Calculated properties

intermetallic LaPd₅ [P6/mmm] by SevenNet-l3i5 (machine-learned potential) → formation energy from the elements -0.6 eV per atom
Cs2Mg5Sn3 [I4/mmm] by rSCAN (remark: doubtful: it includes the strain energy of another functional's geometry) → formation energy from the elements -0.3 eV per atom
Nb2 Re2 S5 Se3 [P3m1] by PBE+D3(BJ) → formation energy from the elements -0.7 eV per atom
S1 Se3 W1 Zr1 [P3m1] by WC (remark: doubtful: it includes the strain energy of another functional's geometry) → formation energy from the elements -0.9 eV per atom
As2 O9 Sr2 V1 [Cc] by PBE+U → formation energy from the elements -2.5 eV per atom
ordered PtS₀.₅Se₁.₅ [Pm], Pm ordering, 33% unlike pairs by LAK (remark: doubtful: it includes the strain energy of another functional's geometry) → formation energy from the elements -0.4 eV per atom
InB2N2Sb [Cm] by PBEsol → formation energy from the elements -0.4 eV per atom
NaInBr4 [P3m1] by r2SCAN+D4 (remark: doubtful: it includes the strain energy of another functional's geometry) → formation energy from the elements -1.1 eV per atom
O7 Si1 Ti1 Y2 [Cm] by PBEsol → formation energy from the elements -3.4 eV per atom
ordered Cd₀.₅Zn₀.₅O [P3m1] by PBE → formation energy from the elements -1.2 eV per atom
W4Ti [R-3m] by PBEsol → formation energy from the elements -0.1 eV per atom
LiIn7 [P-6m2] by r2SCAN (remark: doubtful: it includes the strain energy of another functional's geometry) → formation energy from the elements 0.0 eV per atom
intermetallic RhPtAl₂ [P4/mmm] by MACE-MPA-0 (machine-learned potential) → formation energy from the elements -1.0 eV per atom
ScCu2InO4 [C2/m] by LDA → formation energy from the elements -1.9 eV per atom
spinel MgLu₂Se₄ by PET-OMat-S (machine-learned potential) → formation energy from the elements -1.7 eV per atom
ordered Cd₀.₂Zn₀.₈S [R3m] by PBEsol → formation energy from the elements -0.8 eV per atom
intermetallic Ag₃Li₃Sn₂ [Pmm2] by PET-OMAD-S (machine-learned potential) → formation energy from the elements -0.3 eV per atom
alpha-manganese arsenide by PBE → formation energy from the elements -0.2 eV per atom; vs measured: formation enthalpy -13.7 kcal/mol (298 K)
LiFePO4 [Pnma] by rev-vdW-DF2 (remark: not the ground state; doubtful: it includes the strain energy of another functional's geometry) → formation energy from the elements -2.1 eV per atom; vs measured: formation enthalpy -1616 kJ/mol (high-temperature drop calorimetry)
Zn2InPO2 [I4/mmm] by PBE → formation energy from the elements -0.8 eV per atom
ZrTa₅C₆ (zirconium tantalum carbide) [P3̄m1] by revPBE (remark: doubtful: it includes the strain energy of another functional's geometry) → formation energy from the elements -0.7 eV per atom
Y2Si3O9 [P63/mcm] by MACE-MPA-0 (machine-learned potential) → formation energy from the elements -3.3 eV per atom
intermetallic Sc₃Tl [Pm3̄m] by PBE → formation energy from the elements -0.2 eV per atom
YGaAl₂O₆ (yttrium gallium aluminum oxide) [R32] by AM05 (remark: doubtful: it includes the strain energy of another functional's geometry) → formation energy from the elements -2.7 eV per atom